Simulation summary

According to r2SCAN, Hf2MnIr (P4/mmm) (remark: doubtful) has a density of states within about 0.2 eV of the Fermi level of 0.184 states/eV per atom and a mean Fermi velocity of 3.108 10⁵ m/s.
According to r2SCAN, the (010) surface of Rb2WF4Cl2 (C2/m) (9.2 Å film) has a density of states within about 0.2 eV of the Fermi level of 0.936 states/eV per atom.
At the r²SCAN+SOC level, the (100) face of RhWNb<sub>6</sub> (No. 139) (4.6 Å thin film) shows a density of states within about 0.2 eV of the Fermi level of 1.198 states/eV per atom.
At the PBEsol level, chromium nitride (No. 194) shows a density of states within about 0.2 eV of the Fermi level of 0.666 states/eV per atom.
According to r2SCAN, the (101) face of In<sub>4</sub>Pd (No. 125) (8.5 Å thin film) has a density of states within about 0.2 eV of the Fermi level of 0.462 states/eV per atom.
According to PBEsol, the (10-10) surface of PdZn5 (P-62m) (4.1 Å film) (remark: doubtful) has a density of states within about 0.2 eV of the Fermi level of 0.567 states/eV per atom.
According to MGGAC, the (110) surface of Ta2MoFe (Fm-3m) (8.8 Å film) has a density of states within about 0.2 eV of the Fermi level of 0.723 states/eV per atom.
At the PBEsol level, a (0001)-oriented film of Ga<sub>2</sub>Mn<sub>2</sub>Si (slab thickness of about 10 Å, indexed in the ordered cell, Ga atoms nearest the surface replaced with Pb) shows a density of states within about 0.2 eV of the Fermi level of 0.544 states/eV per atom, a spin polarisation near the Fermi level of -0.24 % and a largest spin moment on one atom of 2.017 μB.
At the WC level, PdRhSc<sub>2</sub> (No. 123) shows a density of states within about 0.2 eV of the Fermi level of 0.579 states/eV per atom and a mean Fermi velocity of 5.150 10⁵ m/s.
According to r²SCAN+SOC, the (11-20) face of IrV<sub>2</sub>C (No. 194) (7.1 Å thin film) has a density of states within about 0.2 eV of the Fermi level of 0.739 states/eV per atom.
According to LDA, a 2D slab of TiHfSe<sub>4</sub> (No. 12) (1 monolayer) has a density of states within about 0.2 eV of the Fermi level of 0.209 states/eV per atom.
At the r2SCAN level, the (0001) face of In<sub>3</sub>ZnAg<sub>3</sub> (No. 194) (8.9 Å thin film) (remark: doubtful) shows a density of states within about 0.2 eV of the Fermi level of 0.324 states/eV per atom.
When AlCo2Ta (Fm-3m) is measured, the ordered moment is 0.75 μB (for Co). At the LDA level, Heusler AlCo<sub>2</sub>Ta shows a density of states within about 0.2 eV of the Fermi level of 0.882 states/eV per atom, a mean Fermi velocity of 2.280 10⁵ m/s, a spin polarisation near the Fermi level of -6.56 % and a largest spin moment on one atom of 0.711 μB.
According to HISS, Ti3RuZn2 (P4/mmm) has a density of states within about 0.2 eV of the Fermi level of 0.252 states/eV per atom.
According to r²SCAN+SOC, the (11-20) face of GeSi<sub>6</sub>C (No. 160) (5.5 Å thin film) (remark: doubtful) has a density of states within about 0.2 eV of the Fermi level of 0.247 states/eV per atom.
At the optPBE-vdW level, a (11-20) film of In2CoNiSb2 (about 9 Å thick ({110} on the underlying cubic axes), with Cu for the outermost Co) shows a density of states within about 0.2 eV of the Fermi level of 0.364 states/eV per atom.
According to HSE06, Ag<sub>3</sub>Co<sub>4</sub>Ir (No. 156) has a density of states within about 0.2 eV of the Fermi level of 0.260 states/eV per atom, a spin polarisation near the Fermi level of -0.13 % and a largest spin moment on one atom of 2.254 μB.
According to LDA (VWN), a (110) film of Zr3Te (about 10 Å thick, with Se for the outermost Te) has a density of states within about 0.2 eV of the Fermi level of 1.226 states/eV per atom.
According to HISS, the (001) face of NiCa<sub>2</sub> (No. 63) (6.0 Å thin film) has a density of states within about 0.2 eV of the Fermi level of 0.476 states/eV per atom.
According to PBEsol, the (010) surface of CaMgNi2In4 (Amm2) (8.4 Å film) has a density of states within about 0.2 eV of the Fermi level of 0.576 states/eV per atom.
According to HSE06, PbZnCa (No. 186) has a density of states within about 0.2 eV of the Fermi level of 0.088 states/eV per atom.
At the r²SCAN+D3(BJ)-ATM level, the (11-20) face of Cu<sub>2</sub>YLaSi<sub>2</sub> (No. 164) (4.1 Å thin film) (remark: doubtful: the cells may differ in a second way, such as a distortion that only some of them made, so their differences needn't come from the stated change) shows a density of states within about 0.2 eV of the Fermi level of 0.479 states/eV per atom.
At the rev-vdW-DF2 level, Pd<sub>3</sub>HfSc<sub>2</sub>Ge<sub>3</sub> (No. 38) shows a density of states within about 0.2 eV of the Fermi level of 0.634 states/eV per atom.
According to N12, the (100) surface of BaMgAg (I4/mmm) (9.4 Å film) (remark: doubtful) has a density of states within about 0.2 eV of the Fermi level of 0.718 states/eV per atom.
According to SG4, alpha-ZrSi (Pnma) has a density of states within about 0.2 eV of the Fermi level of 0.266 states/eV per atom.
At the PBEsol level, Au<sub>4</sub>Nb (No. 87) shows a density of states within about 0.2 eV of the Fermi level of 0.918 states/eV per atom, a shear modulus (Hill average) of 31.84 GPa, a Young's modulus (Hill average) of 90.47 GPa, an elastic constant C11 of 224.1 GPa, an elastic constant C12 of 176.4 GPa and an elastic constant C13 of 173.5 GPa.
According to BEEF-vdW, Al<sub>3</sub>Cu<sub>2</sub>NiZr<sub>3</sub> (No. 189) has a density of states within about 0.2 eV of the Fermi level of 0.547 states/eV per atom.
According to MS0, the (010) surface of ZrTi2WN2 (Amm2) (6.9 Å film) has a density of states within about 0.2 eV of the Fermi level of 0.722 states/eV per atom.
At the HSE06 level, the (010) face of Sn<sub>2</sub>In<sub>2</sub>Ag<sub>5</sub> (No. 2) (15.2 Å thin film) shows a density of states within about 0.2 eV of the Fermi level of 0.324 states/eV per atom.
According to SOGGA, the (110) face of TiHfGe<sub>4</sub> (No. 12) (11.8 Å thin film) has a density of states within about 0.2 eV of the Fermi level of 0.659 states/eV per atom.
According to r2SCAN, the (100) surface of In4SbSe3 (I4/mmm) (8.8 Å film) has a density of states within about 0.2 eV of the Fermi level of 0.320 states/eV per atom.
At the HSE06 level, the (110) face of Al<sub>3</sub>FeMn<sub>2</sub> (No. 123) (4.0 Å thin film) shows a density of states within about 0.2 eV of the Fermi level of 0.334 states/eV per atom, a spin polarisation near the Fermi level of -44.81 % and a largest spin moment on one atom of 3.924 μB.